First-principles data

Task: estimate the r²SCAN result for Sc₃Ir₂Cu [P3̄m1, #164].
Answer: rigidity modulus 56 GPa and Young's modulus (Y) 149 GPa

Q: What does PBEsol give for ZrTaSi [Pnma]?
A: The K0 is 173 GPa.

Task: estimate the r²SCAN result for the (001) surface of IrSiTe [Pbca].
Answer: valence band maximum below the vacuum level 5.48 eV

When MgSe (Fm-3m) is measured, the bulk modulus is 62.8 GPa (powder, energy-dispersive X-ray diffraction under pressure).
Task: estimate the the RPA on the bulk modulus (on r2SCAN's orbitals) result for rock-salt MgSe [Fm3̄m, #225].
Answer: B_RPA 70 GPa

Q: What does r²SCAN give for BaCu₁₀P₄ [C2/m, #12]?
A: The ΔHf is -0.28 eV per atom.

Q: What does r²SCAN give for PrCuS₂ [P2₁/c, #14]?
A: The ΔHf is -1.60 eV per atom.

Q: What does r²SCAN give for the Mg₂Ni₃Si (101̄1) surface [R3̄m, #166] (nonmagnetic calculation)?
A: The E_surf is 1.89 J m-2.

Task: estimate the r²SCAN result for the Ba₅Al₆O₁₄ (001) surface [Cmc2₁, #36] (remark: may be polar).
Answer: E_surf 0.91 J m-2

Task: estimate the r2SCAN+rVV10 result for Zr₃Cu₄Ge₆ [I4/mmm, #139].
Answer: rigidity modulus 77 GPa and Young's modulus (Y) 194 GPa

Q: What does r²SCAN give for the Ta₂Nb (010) surface [Fmmm, #69]?
A: The E_vac − EF is 4.74 eV.

Q: What does r2SCAN+rVV10 give for K₃NbSe₄ [Pnma, #62]?
A: The cell volume per atom is 31.9 Å^3/atom.

Task: estimate the r2SCAN+rVV10 result for NbCd₇Sn₈Sb₈As₈ [P1, #1].
Answer: highest magnetic moment on any atom 1.15 μ_B, saturation magnetisation μ_0M_s 0.00 T, unsigned degree of spin polarisation at EF 0.00 % and lowest energy among non-FM spin configurations, referenced to FM -18 meV per magnetic atom

Task: estimate the r2SCAN+rVV10 result for Th₃Pt₄Zn₄ [Immm, #71].
Answer: cell volume per atom 19.6 Å^3/atom

Task: estimate the r²SCAN result for the (210) surface of Ti3P-type Nb3Si [P42/n].
Answer: E_surf 2.50 J m-2

In the lab, Al (phase not stated) shows a work function of 4.28 eV (polycrystal or average over low-index faces).
Q: What does r²SCAN give for the hcp Al (101̄1) surface?
A: The E_vac − EF is 4.24 eV.

Q: What does r²SCAN give for the La₃AgSn₃ (001) surface [C2/m, #12]?
A: The E_vac − EF is 3.74 eV.